Computed values

MACE-MPA-0 (machine-learned potential) predicts that Ca4AsSbO in No. 107 (+0.8% biaxial strain parallel to (100)) has a lowest ω_opt(Γ) (< 0 if imaginary) of 75.83 1/cm.
GAM predicts that MgCd2Te3 in No. 156 has a calculated minimum vertical band gap of 0.877 eV.
HSE06 predicts that MgPtPdAu in Pmmm has a mean atomic volume of 16 A^3/atom.
r2SCAN gives Zn5S2Se3 in Imm2 a unit cell dimension a of 3.927 angstrom, a b of 19.64 angstrom, a c lattice constant of 5.552 angstrom, a ρ of 4.870 g cm⁻³ and a mean distance to the closest neighbouring atom of 2.371 angstrom.
AM05 gives GeC in P42/mnm (on the lattice of SiC) a calculated minimum vertical band gap of 2.481 eV.
r2SCAN predicts that HfTaAl4 in F-43m has a calculated bandgap energy of 0.0 eV.
r2SCAN gives Ba3ZnO in No. 221 (with the lattice vectors of Ca3ZnO) an electronic DOS in a window of about ±0.2 eV centered on the Fermi energy of 0.943 states/eV per atom.
r2SCAN gives Cu2Co2PtNi in P4/mmm a mean atomic volume of 12 A^3/atom.
PBEsol gives Rh4CuAl5 in No. 187 a calculated bandgap energy of 0.0 eV.
As measured, unstrained Ti (P63/mmc) has a plasma energy of 2.52 eV (Drude fit by eye to infrared optical constants). PBEsol predicts that α-Ti (+2% [0001] uniaxial strain, lateral dimensions fixed) has an electronic DOS in a window of about ±0.2 eV centered on the Fermi energy of 1.154 states/eV per atom, an average vF of 2.652 10⁵ m/s, a Drude plasma energy ħω_p averaged over directions of 3.790 eV, a basal-plane Drude plasma energy ħω_p of 3.707 eV, a bare c-axis plasma frequency ωp,c of 3.951 eV and a ρ0λ averaged over transport directions of 11.82 10⁻¹⁶ Ω m².
HSE06 predicts that KBr2 in No. 12 (+3% biaxial strain parallel to (100)) has a mean atomic volume of 43 A^3/atom.
PBEsol+SOC predicts that NiIr2 in No. 164 (with the lattice vectors of RuIr2) has a total magnetic moment per atom of 0.2 μB per atom.